Computed values

With DFT (PBEsol), we obtain for TiWTaC (P6̄m2) a formation energy of -0.29 eV/atom.
Calculations on IrPtAl₂ (P4/mmm) with DFT (PBEsol) yield a formation energy of -0.94 eV/atom.
Calculations on Ta₃Ru₂Ga (P4/mmm) with DFT (PBEsol) yield a formation energy of -0.23 eV/atom.
With PW91, we obtain for cubic Laves phase HfMo₂ a formation energy of -0.17 eV/atom. In the lab, it shows a formation enthalpy of -19.2 kJ/mol, or -0.06633 eV/atom (powder, high-temperature direct synthesis calorimetry).
With WC, we obtain for LiBPbO₄ (I4̄) (remark: doubtful: it includes the strain energy of another functional's geometry) a formation energy of -1.71 eV/atom.
With TPSS, we obtain for PbCdSe2 (R-3m) (remark: doubtful: it includes the strain energy of another functional's geometry) a formation energy of -0.54 eV/atom.
With DFT (PBEsol), we obtain for VW₃N₄ (P6̄m2) a formation energy of -0.59 eV/atom.
With DFT (PBEsol), we obtain for ordered Zr₀.₅Ti₀.₅C (P4/nmm) (2/2 superlattice) a formation energy of -0.85 eV/atom.
With SCAN, we obtain for MoZrTiN₃ (I4mm) (remark: doubtful: it includes the strain energy of another functional's geometry) a formation energy of -1.36 eV/atom.
Calculations on lanthanum scandate (LaScO₃) (P6̄m2) with r2SCAN meta-GGA (remark: doubtful: it includes the strain energy of another functional's geometry) yield a formation energy of -3.43 eV/atom.
Calculations on Pt₂Cu₃ (P3̄m1) with DFT (PBE) (remark: doubtful: it includes the strain energy of another functional's geometry) yield a formation energy of 0.14 eV/atom.
Calculations on Cs₃RbPd₂C₄ (Cm) with DFT (PBE) (remark: doubtful: it includes the strain energy of another functional's geometry) yield a formation energy of 0.02 eV/atom.
Calculations on VFeBi (F-43m) with PET-OMat-S (machine-learned potential) yield a formation energy of 0.24 eV/atom.
Calculations on CdCSe₃ (R3̄c) with r2SCAN meta-GGA (remark: doubtful: it includes the strain energy of another functional's geometry) yield a formation energy of 0.15 eV/atom.
With r2SCAN meta-GGA, we obtain for defect chalcopyrite mercury gallium telluride (I4̄) (remark: doubtful: it includes the strain energy of another functional's geometry) a formation energy of -0.36 eV/atom.
Calculations on BeCdZnTe₃ (P3m1) with DFT-LDA yield a formation energy of -0.32 eV/atom.
With DFT (PBEsol), we obtain for ScAlP₂ (P3m1) a formation energy of -0.68 eV/atom.
Calculations on B2 VRu (Pm-3m) with DFT (PBEsol) yield a formation energy of -0.22 eV/atom.
With DFT-LDA, we obtain for AlNbRu₂ (P4/mmm) a formation energy of -0.56 eV/atom.
Calculations on RuAgCu₂ (P3m1) with DFT (PBE) yield a formation energy of 0.28 eV/atom.
Calculations on K2SrC2O6 (R-3m) with DFT-LDA (remark: doubtful: it includes the strain energy of another functional's geometry) yield a formation energy of -2.26 eV/atom.
With r2SCAN meta-GGA, we obtain for TiTa₂C₃ (P3̄m1) a formation energy of -0.87 eV/atom.
Calculations on Mo₂NP (P6̄m2) with DFT (PBE) yield a formation energy of -0.39 eV/atom.
Calculations on WPdSi (F4̄3m) with PET-OMat-S (machine-learned potential) yield a formation energy of 0.55 eV/atom.
With DFT-LDA, we obtain for InGaAl2N4 (I-42m) a formation energy of -1.10 eV/atom.
With r2SCAN meta-GGA, we obtain for VNbC₂ (P6̄m2) a formation energy of -0.48 eV/atom.
With PBEsol+SOC, we obtain for NbTaW2 (Cmm2) (remark: doubtful: it includes the strain energy of another functional's geometry) a formation energy of -0.05 eV/atom.
With vdW-DF-cx, we obtain for HfTi₂NbN₄ (P6̄m2) a formation energy of -1.76 eV/atom.
With DFT-LDA, we obtain for La₃PbTe₄ (Pm3̄m) a formation energy of -1.27 eV/atom.
Calculations on Zr₃V (Fm3̄m) with r2SCAN meta-GGA (remark: doubtful: it includes the strain energy of another functional's geometry) yield a formation energy of 0.11 eV/atom.
Calculations on CaBe₂Sb₂ (P3̄m1) with PET-MAD-S 1.6 (machine-learned potential) yield a formation energy of -0.41 eV/atom.
With DFT (PBE), we obtain for KLi3Br4 (Pm-3m) a formation energy of -1.55 eV/atom.